DFT results

1. η-TiNi3 (P63/mmc): optB88-vdW formation energy -0.51 eV/atom; vs measured: formation enthalpy = -140.3 kJ/mol, or -0.3635 eV/atom
2. B2 RuTi (Pm3̄m, No. 221): BEEF-vdW formation energy -0.76 eV/atom; vs measured: formation enthalpy = -154 kJ/mol (by calorimetry)
3. Nb₅Si₃ (I4/mcm, No. 140): BEEF-vdW, with its ensemble's spread formation energy -0.69 eV/atom; vs measured: formation enthalpy = -516 kJ/mol (give or take 0.025, at 298 K)
4. BiBa₆B₃S₁₂ (P2₁/c, No. 14): HSE06 formation energy -1.55 eV/atom
5. ErPt3 (Pm-3m): OFR2 formation energy -1.11 eV/atom; vs measured: formation enthalpy = -370 kJ/mol (give or take 0.019, by direct synthesis calorimetry)
6. β-AgI: PBE0 formation energy -0.43 eV/atom; vs measured: formation enthalpy = -61.8 kJ/mol (iodargyrite, 298 K)
7. Cu6Sn5 (C2/c): r2SCAN+D4 formation energy 0.01 eV/atom; vs measured: formation enthalpy = -77.4 kJ/mol, or -0.07293 eV/atom (η', 298 K)
8. InSb₂S₄Cl (C2/m, No. 12): PBEsol formation energy -0.52 eV/atom
9. ZrSe₃ (P2₁/m, No. 11): revPBE formation energy -1.02 eV/atom
10. ZnCs₂Ge₃S₈ (P2₁/c, No. 14): optB86b-vdW (remark: it relaxed far from the starting structure) formation energy -0.78 eV/atom
11. vulcanite CuTe (Pmmn, No. 59): revTPSS formation energy -0.04 eV/atom; vs measured: formation enthalpy = -6 kcal/mol (298 K)
12. K2Au2SnS4 (P-1): HSEsol formation energy -0.74 eV/atom
13. BiCsGeS₄ (P2₁/c, No. 14): r²SCAN formation energy -0.78 eV/atom
14. TaCl₅ (C2/m, No. 12): HSE06 formation energy -1.45 eV/atom; vs measured: formation enthalpy = -859 kJ/mol, or -1.484 eV/atom (monoclinic, 298 K)
15. CoS₂ (Pa3̄, No. 205): rev-vdW-DF2 formation energy -0.48 eV/atom; vs measured: formation enthalpy = -153.2 kJ/mol, or -0.5293 eV/atom (298 K)
16. chalcopyrite ZnGeP₂ (I4̄2d, No. 122): HSEsol formation energy -0.27 eV/atom; vs measured: formation enthalpy = -96.7 kJ/mol